DFT results

r2SCAN gives the (11-20) surface plane of trigonal Ta2NbSiC4 in P3m1 (slab thickness = 8.2 Å) an average DOS within approximately ±0.2 eV of the Fermi level of 0.359 states/eV per atom.

SOGGA predicts that the (0001) surface plane of rhombohedral FeRh4Si2 in R-3m (slab thickness = 13.3 Å) has a magnetic moment per atom of 0.62 Bohr magnetons per atom.

TASK gives a neutral Se-on-S antisite (site 2 of 3) in Mo2S3Se in Pmc21 (24-atom cell) a theoretical largest energy gap near the Fermi level of 1.068 eV and a theoretical HOMO-LUMO gap of 1.068 eV. Measurements on Mo2S3Se (alloy, P63/mmc) find an optical gap of 1.79 eV (1 layer, photoluminescence).

r²SCAN+D3(BJ)-ATM predicts that a neutral W-site vacancy (site 3 of 3) in trigonal W3VS7Te in P3m1 (36-atom cell, chemical potentials of the pure elements) has an energy of formation of 5.92 eV.

r²SCAN+D3(BJ) predicts that neutral interstitial Te in monoclinic As2Te5 in C2/m (35 atoms/cell) has an average DOS within approximately ±0.4 eV of the Fermi level of 0.263 states/eV per atom.

WC predicts that MgZrRhGa in F-43m has a theoretical energy gap of 0.00 eV.

HSE06 predicts that the (110) surface plane of tetragonal Sc2ZrPd3 in P4/mmm (slab thickness = 4.6 Å) has a theoretical energy gap of 0.00 eV.

HISS gives the (010) surface of La2CuSi2 in C2/m (4.2 Å film) a work function φ of 2.48 eV.